{"formula": "Zn2SSe", "sg": "P3m1", "case": "P3m1 order with 12% unlike pairs", "xc": "HSE06@PBE", "calculated electronic band gap [eV]": 2.48}
{"formula": "Ba2YNbO6", "sg": "P4/mmm", "xc": "SevenNet-l3i5 (machine-learned potential)", "elastic constant C44 [GPa]": 54.63}
{"formula": "rock-salt scandium nitride", "sg": "Fm-3m", "case": "ε_biax = +3% in the (111) plane", "xc": "PBEsol", "remark": "without LO-TO splitting", "highest Γ-point phonon frequency [1/cm]": 263, "experiment": "ScN (Fm-3m): highest zone-centre phonon 340.7 cm⁻¹ (film, spectroscopic ellipsometry)"}
{"formula": "rutile germanium dioxide", "sg": "P4₂/mnm", "case": "ε_biax = +1% in the (100) plane", "xc": "rigid-ion Morse (force field)", "strain-induced change in total energy [meV per atom]": 3.056, "average in-plane stress (tensile positive) [GPa]": 5.159}
{"formula": "21R-silicon carbide", "xc": "PBE+D3", "orientationally averaged effective hole mass (harmonic average) [mₑ]": 0.634, "experiment": "SiC (6H, P63mc): hole mass 1 m_e (single overall value)"}
{"formula": "TiMoSeS", "sg": "P3m1", "case": "uniaxial strain ε = -0.75% along [11-20]", "xc": "LDA", "V/N [Å^3/atom]": 14.8}
{"formula": "cubic perovskite CsCdF3", "sg": "Pm-3m", "case": "+3.6% uniaxial strain along [001]", "xc": "PBE", "strain-induced change in total energy [meV per atom]": 4.784, "axial stress under uniaxial loading (tensile positive) [GPa]": 2.115}
{"formula": "alpha-diplatinum silicide", "case": "ε_biax = +1.2% in the (110) plane", "xc": "vdW-DF", "calculated electronic band gap [eV]": 0.00}